First-principles data

* Zr3Fe2Rh, (110) slab, about 9 Å thick ({110} on the underlying cubic axes): HSE06 magnetization M 0.34 μ_B/atom
* HgZnS2 (Pmc21), (010) surface, 6.9 Å film: TASK IP 5.94 eV
* hexagonal Ta4Al3 (P6/mmm), Hf substitutional on Ta (Hf_Ta) (8-fold site), 1 in 16: r2SCAN substitution energy -0.02 eV
* Ca5Ge3H (Fmmm), Bi substituting for Ge (9-fold site), 1 in 12: HISS mean density of states in a window of roughly ±0.4 eV centred on EF 0.350 states/eV per atom
* Nb5Te4 (I4/m), (101) surface, 13.7 Å film: SOGGA (remark: doubtful: it includes the strain energy of another functional's geometry) γ_surf 1.39 J m⁻²
* trigonal La3Pd2CuAl3 (P31m), Zr substitutional on La (Zr_La), 1 in 9: HSE06 mean density of states in a window of roughly ±0.4 eV centred on EF 0.435 states/eV per atom
* hexagonal TiSe (P-6m2), Te substitutional on Se (Te_Se), 1 in 18: HSE06 (remark: doubtful: it includes the strain energy of another functional's geometry) substitution energy 1.50 eV
* monoclinic Ga5AlAs2Sb4 (Pm): PBEsol computed electronic gap between occupied and empty levels 0.000 eV
* VS (P-6m2), (11-20) surface, 9.3 Å film: r2SCAN (remark: doubtful) mean density of states in a window of roughly ±0.2 eV centred on EF 0.507 states/eV per atom, electron spin polarization in an energy window around EF -9.23 %, highest spin moment of any atom 2.025 μ_B
* monoclinic Ir2PtGe4(001) surface (C2/m), 5.6 Å film: r2SCAN γ_surf 1.41 J m⁻²
* cubic Al12Si(001) surface (Im-3), 7.6 Å film: PBEsol γ_surf 0.99 J m⁻²
* monoclinic Mg2Cd2STe3(010) surface (Cm), 8.9 Å film: HISS (remark: doubtful: it includes the strain energy of another functional's geometry) γ_surf 0.33 J m⁻²
* orthorhombic Sr3VN3 (Cmcm), neutral vanadium monovacancy (v_V), 28-atom cell, from the pure elements: MACE-MPA-0 (machine-learned potential) formation energy E_f 5.03 eV
* Co3Si (Cmcm): r²SCAN+SOC magnetization M 0.82 μ_B/atom
* Li2CuSn2 (I41/amd), (101) surface, 8.6 Å film: r²SCAN+SOC mean density of states in a window of roughly ±0.2 eV centred on EF 0.313 states/eV per atom
* Rb2HgSnTe4 (I-42m), Sr substituting for Rb, 1 in 8: PBEsol computed widest band gap in the vicinity of the Fermi level 0.275 eV, computed electronic gap between occupied and empty levels 0.000 eV
* orthorhombic ordered Mg2.5Zn0.5Ag (Pbam): r2SCAN lattice parameter a 5.865 angstrom, lattice constant b 11.19 angstrom, unit-cell parameter c 4.595 angstrom
* cubic SrY2O4 (Fd-3m): r2SCAN average volume per atom 16.7 A^3/atom; vs measured: SrY2O4 (Pnma): volume = 14.58 Å³/atom (diffraction)
* tetragonal Co2PtSi2(100) surface (P4/mbm), 13.2 Å film: r2SCAN (remark: doubtful: a missing or small moment may come from starting with too little spin, or none) nearest-neighbor distance averaged over all atoms 2.342 angstrom, film thickness measured between the outermost atomic centers 11.78 angstrom, minimum distance between any two atoms 2.259 angstrom
* trigonal Ce2O2S (P-3m1): PBEsol+SOC mean density of states in a window of roughly ±0.2 eV centred on EF 2.099 states/eV per atom, highest spin moment of any atom 0.803 μ_B, maximum magnitude of the site-projected orbital moment 0.662 μ_B
* monoclinic Ca2SiO4(001) surface (C2/c), 14.9 Å film: r2SCAN electron affinity 2.11 eV
* cubic Rb2LiVF6 (Fm-3m), Ni substitutional on vanadium (Ni_V), 1 in 4: r2SCAN lattice parameter a 8.175 angstrom, doped-site bond distance d_avg, averaged over the 6 nearest neighbours 2.048 angstrom, change in cell volume per atom -0.046 %
* orthorhombic TiCu2Ni3 (Imm2): OFR2 average volume per atom 11.7 A^3/atom
* rhombohedral TiNb3C3 (R3m), neutral N interstitial (N_i), 28-atom cell, from the pure elements: rev-vdW-DF2 (remark: doubtful: it includes the strain energy of another functional's geometry) formation energy E_f -3.31 eV
* Rb2AgRhCl6, (10-10) slab, about 12 Å thick (on the ordered crystal's own axes), with Na for the outermost Rb: PBEsol computed band gap Eg 1.37 eV
* triclinic Co2NiPt7Cu6 (P1): r2SCAN mean density of states in a window of roughly ±0.4 eV centred on EF 0.661 states/eV per atom, electron spin polarization in an energy window around EF -34.81 %, highest spin moment of any atom 2.136 μ_B, mixing enthalpy with respect to Cm CoNi4Cu3 and Cm CoPt4Cu3 -14.58 meV/atom
* rhombohedral Sc6BiO12 (R-3): PBEsol average volume per atom 11.6 A^3/atom
* tetragonal Sc2Mn2CSi2 (I4/mmm): PBEsol mean density of states in a window of roughly ±0.4 eV centred on EF 0.798 states/eV per atom, electron spin polarization in an energy window around EF -2.68 %, highest spin moment of any atom 0.499 μ_B
* monoclinic Al8PAs5Sb2 (Cm): BEEF-vdW computed widest band gap in the vicinity of the Fermi level 1.087 eV, computed electronic gap between occupied and empty levels 1.087 eV
* rhombohedral GaAl4AsSb4 (R3m), P substitutional on Sb (P_Sb) (site 3 of 4), 1 in 28: PET-OMAD-S (machine-learned potential) substitution energy -0.72 eV
* Fe2Rh3Cu (P-3m1), (10-10) surface, 7.2 Å film: PBEsol (remark: doubtful: the cells may differ in a second way, such as a distortion that only some of them made, so their differences needn't come from the stated change) magnetization M 1.19 μ_B/atom
* tetragonal Ba4PtPd2 (I-42d), neutral Pd on the Pt site (Pd_Pt), 28-atom cell: r2SCAN mean outward relaxation of the nearest neighbours around the defect 0.029 angstrom, largest host-atom relaxation distance 0.031 angstrom